Computed values

KNbO3 in Amm2 by PW91 (remark: doubtful: it includes the strain energy of another functional's geometry) -> energy difference ΔE with respect to the Pm-3m phase -9.21 meV per atom
ordered CoGe0.5Si0.5 in P4/mmm, tetragonal, pressure: 8 GPa by revTPSS -> net spin moment 0.3 μB/atom
SiSe2 in P3121, trigonal by DFT (r2SCAN) -> energy difference ΔE with respect to the P6222 phase -153.8 meV per atom
SiZrN2 in P4/mmm, tetragonal by DFT (PBEsol) -> density of states within about 0.2 eV of the Fermi energy 0.417 states/eV per atom, Fermi velocity averaged over the Fermi surface 7.377 10⁵ m/s
InGaN2 in P3m1 by GW (G₀W₀@PBEsol) -> calculated band gap 1.0 eV [expt.: In0.5Ga0.5N (alloy, wurtzite, P63mc): band gap = 1.75 eV (film, 295 K, optical absorption)]
Fe2RhNi5 in Pmmm, orthorhombic by DFT (PBE) -> net spin moment 1.2 μB/atom
SnZnO2 in P4mm by PBE+D3(BJ) -> E_form -1.2 eV atom⁻¹
monoclinic BaBiO3 in C2/m, monoclinic, -0.5% uniaxial deformation along [010] by DFT (PBE) -> strain energy 0.179 meV per atom, longitudinal stress in uniaxial tension (+) or compression (−) -0.663 GPa